Computed values

We ran DFT (LDA) on the (100) surface plane of LiCuBr2 in Pmn2_1 (4.0 Å film) and found that its IP is 4.91 eV.
When a 2D sheet of Bi3SbTe6 in Cm (1 layer) is calculated with PBEsol+D3, the IP is 5.24 eV.
When a thin (110)-oriented layer of aluminium antimonide (AlSb) (about 13 Å thick, with P for the outermost Sb) is calculated with DFT-PBEsol, the IP is 4.94 eV.
When the (11-20) surface plane of MgInAlO4 in R3m (4.9 Å film) is calculated with DFT-PBEsol, the IP is 5.65 eV.
We ran PBEsol+D3(BJ) on the (001) surface plane of magnesia (MgO) in Fm-3m (17.0 Å film) and found that its IP is 5.38 eV. Experimentally, MgO (Fm-3m) has an ionisation energy of 9.1 eV (UPS).
When the (010) surface plane of ordered GaP0.25As0.75 in Cm (10.1 Å film) is calculated with DFT-PBE, the IP is 5.00 eV.
When the (010) surface plane of MgCd4STe4 in Cm (6.9 Å film) is calculated with DFT (r2SCAN), the IP is 5.71 eV.
We ran SCAN on the (010) surface plane of ordered Ag2Se0.5Te0.5 in Pc (8.7 Å film) and found that its IP is 5.00 eV.
We ran DFT-PBE on the (001) surface of wolframite-type MgWO4 in P2/c (5.0 Å film) and found that its IP is 7.78 eV.
When a 2D sheet of antimony(III) sulfide (Sb2S3) is calculated with DFT-PBE, the IP is 5.49 eV.
We ran HSE06@PBE on the (110) surface of chalcopyrite ZnSnP2 in I-42d (6.0 Å film) and found that its IP is 5.62 eV. Experiment gives ZnSnP2 (I-42d) an ionisation energy of 5.2 eV.
We ran PBE+D4 on the (100) surface plane of ordered Ga0.8Al0.2As in I-4 (13.5 Å film) and found that its IP is 4.91 eV.
We ran DFT (r2SCAN) on the (010) surface plane of ordered Sn0.5Si0.5O2 in Cmmm (6.5 Å film) and found that its IP is 7.88 eV.
When the (110) surface plane of RbNaClI in P4mm (12.9 Å film) is calculated with DFT-PBE, the IP is 5.74 eV.
We ran DFT-PBEsol on a sheet of SnS and found that its IP is 4.49 eV.
When a sheet of BN in P-6m2 (3 layers) is calculated with HSE06@PBE, the IP is 6.61 eV.
We ran PBE+D3(BJ) on a 2D sheet of ordered In0.5Ga0.5Se in R3m (3 layers) (remark: doubtful) and found that its IP is 5.13 eV.
We ran DFT-PBEsol on the (010) surface plane of ordered Hf0.5Zr0.5S2 in P2_1/m (5.6 Å film) and found that its IP is 5.02 eV.
We ran HSE06@PBE on the (11-20) surface plane of yttrium monoaluminate (YAlO3) in R-3c (7.9 Å film) and found that its IP is 7.74 eV.
We ran optB88-vdW on a 2D sheet of Sn2Pt2S7Se in Cm (2 layers) (remark: doubtful) and found that its IP is 6.54 eV.
We ran PBE+D3(BJ) on a sheet of WSSe in R3m (2 layers) (remark: doubtful) and found that its IP is 5.63 eV.
We ran DFT (LDA) on a 2D sheet of PbSnS2 in P2_1/m (1 layer) (remark: doubtful) and found that its IP is 5.09 eV.
When the (110) surface plane of antifluorite lithium sulphide in Fm-3m (8.1 Å film) is calculated with DFT-PBEsol, the IP is 5.35 eV.
When the (11-20) surface plane of CuPt-ordered InAs0.5Sb0.5 (6.6 Å film) is calculated with DFT (LDA), the IP is 4.92 eV.
When the (100) surface plane of rutile stannic oxide in P4_2/mnm (7.2 Å film) is calculated with DFT-PBE, the IP is 7.98 eV. As measured, SnO2 (rutile, P42/mnm) has an ionisation energy of 8.5 eV.
We ran DFT-PBE on the (11-20) surface of Zn5S3Se2 in R3m (3.9 Å film) and found that its IP is 5.87 eV.
We ran r2SCAN+D3(BJ)-ATM on a sheet of Hf2ZrSe6 in R-3 (2 layers) and found that its IP is 5.91 eV.
We ran DFT-PBEsol on the (010) surface plane of ordered In0.5Ga0.5N in Pmc2_1 (5.8 Å film) and found that its IP is 5.27 eV.
We ran HSE06@PBE on the (110) surface of zinc-blende InP in F-43m (16.6 Å film) and found that its IP is 5.57 eV. In experiments on it, the ionisation energy is 5.69 eV ((110) face, photothreshold).
We ran DFT (LDA) on a sheet of W3Se4S2 and found that its IP is 5.51 eV.
When the (010) surface of Sn3GeSi2 in Imm2 (6.5 Å film, hydrogen-capped) is calculated with DFT-PBE, the IP is 4.34 eV.
When a 2D sheet of ordered Hf0.5Zr0.5Se2 in P2_1/m (2 layers) is calculated with HSE06@PBE (remark: doubtful: the step to a band edge, which was taken from another method's bands, may not hold here), the IP is 5.88 eV.